hybrid DFT (HSE06) run on PrSCl in No. 129, applied [110]–[001] shear of +1.2% finished: total magnetic moment per atom = 0.7 Bohr magnetons per atom
WC run on Mn2NiMg3 in No. 123, at the lattice parameters of Mn2NiAl3 finished: total magnetic moment per atom = 0.9 Bohr magnetons per atom
DFT (r2SCAN) run on Tl2MnAlF7 in Imma finished: total magnetic moment per atom = 0.0 Bohr magnetons per atom
hybrid DFT (HSE06) run on CoRu5Sn6 in C2/m (remark: doubtful: the run may have ended in a false, metastable or unconverged electronic or spin state) finished: total magnetic moment per atom = 0.4 Bohr magnetons per atom
hybrid DFT (HSE06) run on CoCr2SnO6 in No. 146, at the lattice parameters of MnCr2SnO6 finished: total magnetic moment per atom = 0.3 Bohr magnetons per atom
DFT (r2SCAN) run on Na3CrO4 in No. 121 finished: total magnetic moment per atom = 0.1 Bohr magnetons per atom
MS-B86bl run on β-CoB4O7, spin-polarized, FM finished: total magnetic moment per atom = 0.2 Bohr magnetons per atom
hybrid DFT (HSE06) run on BiTl2FeO6 in No. 146 (remark: not the ground state) finished: total magnetic moment per atom = 0.5 Bohr magnetons per atom
hybrid DFT (HSE06) run on Hf5Mn4Cu in No. 123, under uniaxial strain of +2.4% in the [110] direction, other dimensions fixed finished: total magnetic moment per atom = 0.5 Bohr magnetons per atom
DFT-LDA run on α-Gd finished: total magnetic moment per atom = 7.4 Bohr magnetons per atom [measured: saturation moment per atom = 7.55 μB (literature value for single crystal)]
DFT (PBEsol) run on SrIr2O6 in No. 162, under uniaxial strain of +1.5% in the [0001] direction finished: total magnetic moment per atom = 0.2 Bohr magnetons per atom
hybrid DFT (HSE06) run on Rb6Fe2O5 in Cm finished: total magnetic moment per atom = 0.0 Bohr magnetons per atom
DFT (r2SCAN) run on IrF4 in No. 43, P = 5 GPa finished: total magnetic moment per atom = 0.2 Bohr magnetons per atom
DFT (r2SCAN) run on MnRh5Cu2 in No. 139, (100) plane strained biaxially by -0.8% finished: total magnetic moment per atom = 0.3 Bohr magnetons per atom
LDA (VWN) run on CrSeS in No. 156 finished: total magnetic moment per atom = 0.7 Bohr magnetons per atom
DFT (r2SCAN) run on MnPt2Co3 in No. 12, under uniaxial strain of +1.5% in the [010] direction finished: total magnetic moment per atom = 1.8 Bohr magnetons per atom